Calculated properties

Formula; Space group; Case; experiment; Theory; Computed smallest direct gap [eV]
Mg5Se2Te3; R3m; -; -; mBJ; 2.844
Rb2HgF4; I4/mmm; under 2 GPa; -; r²SCAN; 3.933
ScPb2TaO6; Pmm2; -; -; DFT-LDA; 2.690
MgCd3O4; Cm; -; -; HSE; 1.662
TiSiO4; F-43m; under 3 GPa; -; GW (G₀W₀@PBE); 7.205
monoclinic HfO2; P21/c; (001) plane strained biaxially by -1.5%; unstrained HfO2 (monoclinic, P21/c): smallest direct gap = 5.61 eV (powder, 300 K, diffuse reflectance); HSE06@PBE; 5.987
Ga6P2AsSb3; Pmm2; -; -; PBE0; 1.586
Mo4SSe7; Pm; +2% uniaxial strain along [100]; -; r2SCAN+D3(BJ); 1.275
GeSi3O8; Fmm2; -; -; PBE+rVV10L; 4.340
Al3GaP4; Cm; +2.4% strain applied along the [010] axis; -; HSE06@PBE; 2.276
ZnGa2Se4; -; 2D sheet, with the lattice vectors of ZnGa2S4; -; GGA-PBEsol; 0.812
MgZn3O4; I-42m; (001) plane strained biaxially by +1.2%; Mg0.25Zn0.75O (alloy, wurtzite, P63mc): band gap = 3.8 eV (film, 300 K, optical absorption); AM05; 1.390